Simulation summary

Calculations on LiScAuTl [F4̄3m] with r²SCAN yield a volume of 18.5 Å³ per atom.
With r2SCAN+D3(BJ)-ATM, we obtain for InSiTe₂S [C2] (under 2 GPa pressure) a volume of 26.7 Å³ per atom.
Calculations on beta-cristobalite SiO2 [I-42d] with r2SCAN+rVV10 yield a volume of 14.4 Å³ per atom. When SiO2 (P3221) is measured, the volume is 12.58 Å³/atom (298 K, diffraction).
With WC, we obtain for Zn₅CdSe₆ [P31m] a volume of 23.8 Å³ per atom.
With HSE06, we obtain for Ag₂CdSiSe₄ [I4̄2m] (+0.5% axial strain in the [001] direction) a volume of 26.0 Å³ per atom.
With HISS, we obtain for CaYB2O6 [R-3] a volume of 12.2 Å³ per atom.
With r²SCAN, we obtain for CaMg₂Te₃ [Immm] a volume of 28.4 Å³ per atom.
With MACE-MPA-0+D3(BJ) (machine-learned potential), we obtain for AlNbO₄ [P2/c] a volume of 10.3 Å³ per atom.